Lattice constant a: theory against experiment

### RbNdS2 (R-3m)
| source | value | notes |
|---|---|---|
| PBEsol | 4.142 Å | calculated |
| expt. | 4.189 Å | Guinier powder diffraction |
| expt. | 4.194 Å | 293 K, diffraction |

### NiO (R-3m)
| source | value | notes |
|---|---|---|
| PBEsol | 2.923 Å | calculated |
| PBE | 2.97 Å | calculated |
| expt. | 4.18 Å | NaCl type, rhombohedrally distorted |
| expt. | 2.95 Å | 2 K, neutron powder diffraction |
| expt. | 2.956 Å | trigonally distorted rock salt, hexagonal setting, powder X-ray diffraction |

### hexagonal Cs2NaGaF6
| source | value | notes |
|---|---|---|
| r2SCAN | 6.227 Å | calculated |
| HSE06 | 6.287 Å | calculated |
| expt. | 6.22 Å | 12L elpasolite, Cs2NaCrF6 type |

### CsK2ScP2O8 (P-3m1)
| source | value | notes |
|---|---|---|
| HSE06 | 5.501 Å | calculated |
| r2SCAN | 5.507 Å | calculated |
| expt. | 5.484 Å | 293 K, diffraction |
| expt. | 5.484 Å | glaserite type |

### schreibersite (Fe2NiP)
| source | value | notes |
|---|---|---|
| r2SCAN | 8.989 Å | calculated |
| PBE | 8.975 Å | calculated |
| expt. | 9.04 Å | rhabdite, Ni3P type, single crystal, natural meteorite crystal, X-ray diffraction |

### MgMn6Sn6 (P6/mmm)
| source | value | notes |
|---|---|---|
| PBE | 5.444 Å | calculated |
| r2SCAN | 5.622 Å | calculated |
| PBEsol | 5.363 Å | calculated |
| expt. | 5.517 Å | powder, X-ray diffraction |
| expt. | 5.524 Å | single crystal, XRD |
| expt. | 5.52 Å | powder XRD |

### BaNi2Al9 (P6/mmm)
| source | value | notes |
|---|---|---|
| r2SCAN | 7.904 Å | calculated |
| PBEsol | 7.893 Å | calculated |
| PBE | 7.944 Å | calculated |
| expt. | 7.93 Å | single crystal, X-ray diffraction |

### Sc3CrO6 (R-3)
| source | value | notes |
|---|---|---|
| PBE0 | 8.753 Å | calculated |
| LDA | 8.648 Å | calculated |
| HSE06 | 8.753 Å | calculated |
| PBEsol | 8.729 Å | calculated |
| r2SCAN | 8.771 Å | calculated |
| expt. | 8.82 Å | - |

### CsSbP2O8 (P-3)
| source | value | notes |
|---|---|---|
| r2SCAN | 4.846 Å | calculated |
| PBEsol | 4.853 Å | calculated |
| expt. | 4.825 Å | 293 K, diffraction |

### Ce2BiO2 (I4/mmm)
| source | value | notes |
|---|---|---|
| PBEsol | 3.974 Å | calculated |
| expt. | 4.037 Å | ThCr2Si2-type, powder, diffraction |
| expt. | 4.034 Å | powder |

### natisite-type Li2VSiO5
| source | value | notes |
|---|---|---|
| PBE+U | 6.424 Å | calculated |
| expt. | 6.355 Å | 293 K, diffraction |

### ThCl4 (I41/amd)
| source | value | notes |
|---|---|---|
| r2SCAN | 8.54 Å | calculated |
| expt. | 8.48 Å | β |
| expt. | 8.473 Å | tetragonal |
| expt. | 8.49 Å | β |

### EuAl4 (I4/mmm)
| source | value | notes |
|---|---|---|
| PBEsol | 4.27 Å | calculated |
| PBE | 4.334 Å | calculated |
| expt. | 4.399 Å | tetragonal BaAl4/ThCr2Si2 type, 300 K, powder X-ray diffraction |

### TaCo2 (Fd-3m)
| source | value | notes |
|---|---|---|
| LDA | 6.588 Å | calculated |
| PBEsol | 6.639 Å | calculated |
| expt. | 6.761 Å | C15, 298 K |

### CB4Cl6O (R3m)
| source | value | notes |
|---|---|---|
| r2SCAN+rVV10 | 10.78 Å | calculated |
| r2SCAN+D3(BJ) | 10.9 Å | calculated |
| HSE06+D3 | 11.22 Å | calculated |
| expt. | 11.15 Å | 292 K, diffraction |

### Mg6Ni16As7 (Fm-3m)
| source | value | notes |
|---|---|---|
| PBE | 11.53 Å | calculated |
| expt. | 11.479 Å | single crystal, single-crystal X-ray diffraction |